MEAM (force field) run on MoSi2-type Ti2Pd, (001)-plane biaxial strain: -1.5% (remark: doubtful: it relaxed to a cell whose proportions differ from the given one's by over 8%; without LO-TO splitting) finished: top optical phonon = 260 cm⁻¹
HSE06@PBE run on ordered Cd0.5Zn0.5S [P6_3mc, No. 186], using the HgZnS2 cell parameters finished: theoretical smallest direct gap = 2.381 eV
PBE0 run on zinc-blende BP [F-43m, No. 216], (111)-plane biaxial strain: -4.5% finished: theoretical smallest direct gap = 4.197 eV [experiment: BP (F-43m): smallest direct gap = 4.25 eV (film, photo- and electroreflectance)]
PBEsol run on NbAs [P6_3/mmc, No. 194] finished: elastic Debye temperature = 364.6 K [experiment: NbAs (Weyl semimetal phase, I41md): Debye temperature = 450 K (single crystal, calorimetric, thermal relaxation calorimetry)]
LDA run on fluorite-type BaF2 finished: shear modulus (Hill average) = 27.57 GPa, Young's modulus (Hill average) = 73.44 GPa, elastic constant C11 = 107.0 GPa, elastic constant C12 = 55.89 GPa, elastic constant C44 = 28.99 GPa [experiment: shear modulus = 25.5 GPa (298 K, ultrasonic pulse superposition), Young's modulus = 65.8 GPa, C11 = 91.99 GPa (single crystal, 298 K), C12 = 42.82 GPa (cubic, single crystal, 195 K), C44 = 25.68 GPa (single crystal, 298 K)]
PBE run on MoGe [P-6m2, No. 187] finished: density of states within about 0.2 eV of the Fermi level = 0.400 states/eV per atom, mean Fermi velocity = 3.950 10⁵ m/s
PBEsol run on B2PN [P-4m2, No. 115] finished: density = 3.212 g/cm³, mean distance to the nearest neighbour = 1.728 Å, mean distance from P to its 4 nearest neighbours = 1.888 Å, mean distance from N to its 4 nearest neighbours = 1.675 Å
LDA run on hexagonal La2O3, uniaxial strain ∥ [0001]: -3.6%, transverse dimensions constant finished: mean electron mass = 1.20 electron masses
PBEsol run on NiAl3 [R-3m, No. 166] finished: volume = 14.2 Å³ per atom
PBEsol run on Sc3AlN4 [I4/mmm], +1% biaxial strain in the (001) plane finished: elastic constant C33 = 446.7 GPa, elastic constant C44 = 178.9 GPa, energy relative to the unstrained cell = 2.627 meV/atom, mean in-plane stress, positive in tension = 4.158 GPa, Poisson's ratio (Hill average) = 0.194, longitudinal speed of sound in a polycrystal = 9.941 km/s
PET-OMAD-S (machine-learned potential) run on Ti3Pt [Pm-3n, No. 223] finished: longitudinal speed of sound in a polycrystal = 5.242 km/s, transverse speed of sound in a polycrystal = 2.857 km/s, elastic Debye temperature = 381.0 K
PBE run on Rb3AgBr4 [Pm-3m] finished: bulk modulus = 15 GPa
PBEsol run on zinc-blende AlP [F-43m], +1% biaxial strain in the (001) plane, other dimensions held finished: mean distance to the nearest neighbour = 2.387 Å, shortest distance from P to its first shell of neighbours = 2.387 Å, longest distance from P to its first shell of neighbours = 2.387 Å
LDA run on LiNbO2 [P63/mmc], +1.5% biaxial strain in the (0001) plane finished: theoretical smallest direct gap = 1.583 eV
PBEsol run on BeZnS2 [P3m1], -1.5% biaxial strain in the (0001) plane finished: transverse speed of sound in a polycrystal = 3.599 km/s, elastic Debye temperature = 471.6 K
PBEsol run on ordered Na0.5Li1.5Te [Pn-3m, No. 224] finished: energy of formation = -0.94 eV per atom
SCAN run on IrSe2 [P4_2/mnm, No. 136] finished: density of states within about 0.2 eV of the Fermi level = 1.074 states/eV per atom
r2SCAN+rVV10 run on δ-HAlO2 [Pmn2_1, No. 31] finished: mean electron mass = 0.40 electron masses
PBEsol run on VZn3 [Pm-3m, No. 221] finished: elastic constant C44 = 98.82 GPa, Poisson's ratio (Hill average) = 0.265, longitudinal speed of sound in a polycrystal = 5.527 km/s, transverse speed of sound in a polycrystal = 3.125 km/s, elastic Debye temperature = 436.2 K
PBE run on ordered Mg0.5Zn0.5Se [P3m1, No. 156], (0001)-plane biaxial strain: -1% finished: hole mass (harmonic mean over directions) = 0.347 m_e
MACE-MPA-0 (machine-learned potential) run on LiTiO2 [P-3m1, No. 164] finished: volume = 9.5 Å³ per atom
LDA run on rock-salt SrSe finished: mean electron mass = 0.37 electron masses
PBEsol run on ordered Sr0.5Ca0.5Cd2P2 [C2/m, No. 12] finished: mean distance from Ca to its 6 nearest neighbours = 3.007 Å, mean distance from Sr to its 6 nearest neighbours = 3.038 Å
SevenNet-l3i5 (machine-learned potential) run on CaCuSe2 [P4/mmm, No. 123] finished: shear modulus (Hill average) = 13.54 GPa, Young's modulus (Hill average) = 37.16 GPa, elastic constant C11 = 113.7 GPa, elastic constant C12 = 65.15 GPa, elastic constant C13 = 15.46 GPa, elastic constant C33 = 60.45 GPa
revPBE run on NaYSe2 [R-3m], -2.4% biaxial strain in the (0001) plane finished: volume = 26.0 Å³ per atom
LDA run on SiC [P-6m2, No. 187] (remark: without LO-TO splitting) finished: top optical phonon = 1020 cm⁻¹ [experiment: SiC (3-layer polytype, F-43m): highest zone-centre phonon = 795 cm⁻¹ (Raman)]
BLYP run on cubic BN, (001) biaxial strain, ε∥ = +2%, ε⊥ = 0 finished: hole mass (harmonic mean over directions) = 0.536 m_e, energy relative to the unstrained cell = 12.69 meV/atom, mean in-plane stress, positive in tension = 16.99 GPa
GFN1-xTB (tight binding) run on zinc-blende BeSe [F-43m], -1.5% uniaxial strain along [111] finished: energy relative to the unstrained cell = 2.402 meV/atom, uniaxial stress, positive in tension = -3.047 GPa
PET-OMat-S (machine-learned potential) run on Ag2CuRu [P3m1, No. 156] finished: energy of formation = 0.27 eV per atom
PBEsol run on hcp Cd [P63/mmc] finished: density = 8.978 g/cm³, mean distance to the nearest neighbour = 2.998 Å, lattice constant a = 2.998 Å, lattice constant c = 5.343 Å, mean distance from the Cd site to its 12 nearest neighbours = 3.090 Å [experiment: density = 8.65 g/cm³ (hexagonal, 298 K), a = 2.98, c = 5.62 Å (hexagonal)]
PBE+D3 run on AuIn2 [Fm-3m, No. 225], (001) biaxial strain, ε∥ = +1.6%, ε⊥ = 0 finished: density of states within about 0.2 eV of the Fermi level = 0.350 states/eV per atom, mean Fermi velocity = 11.61 10⁵ m/s, energy relative to the unstrained cell = 4.104 meV/atom, mean in-plane stress, positive in tension = 1.932 GPa
PBEsol run on B2 ScIr [Pm-3m, No. 221] finished: lattice constant a = 3.192 Å, density = 12.12 g/cm³, mean distance to the nearest neighbour = 2.764 Å [experiment: a = 3.206 Å (diffraction)]